Formula, Space group, Functional, Remark, Formation energy [eV per atom], measured
rhenium trichloride, No. 166, PBE, it relaxed far from the starting structure, -0.7, formation enthalpy -264 kJ/mol (298 K)
δ-titanium hydride, -, vdW-DF2, -, -0.4, formation enthalpy -0.483 eV per atom
niobium tin carbide MAX phase, -, r2SCAN+D3, -, -0.5, -
cubic zinc sulphide, -, "PET-OMATPES (a learned potential that was trained on r2SCAN), at its own relaxed structure and not DFT's", -, -1.0, "formation enthalpy -205.98 kJ/mol (298 K, more stable of two crystalline forms)"
cubic cesium tin trichloride, -, LDA, -, -1.6, -
chromium(III) fluoride, No. 167, vdW-DF2, -, -3.0, "formation enthalpy -1159 kJ/mol (hexagonal, 298 K)"
rock-salt LaTe, Fm-3m, "HSE06, corrected for spin-orbit coupling", -, -1.8, "formation enthalpy -279.2 kJ/mol (298 K, Knudsen effusion mass spectrometry)"
γ-InSe, R3m, HSEsol, -, -0.6, "formation enthalpy -118 kJ/mol, or -0.6114 eV/atom (powder, 298 K, standard enthalpy from Barin's thermochemical tables)"
CaSiN2, Pbca, optB86b-vdW, -, -1.4, -
inverse spinel magnesium indium sulfide, No. 74, revPBE, -, -0.8, -
Sn2ZnSr2OS6, No. 113, HSE06, -, -1.3, -
cesium bismuth bromide perovskite, -, rVV10, -, -1.3, -
CsCl-type thallium(I) iodide, -, revPBE+D3, D3 may have made this false, -0.7, "TlI (orthorhombic, Cmcm): formation enthalpy -123 kJ/mol (298 K)"
NbS2Cl2, No. 12, r2SCAN+D3, -, -1.3, -
EuGa2Se4, Fddd, PBE0, -, -1.2, -
TiCu3LiS4, No. 215, PBEsol, -, -0.9, -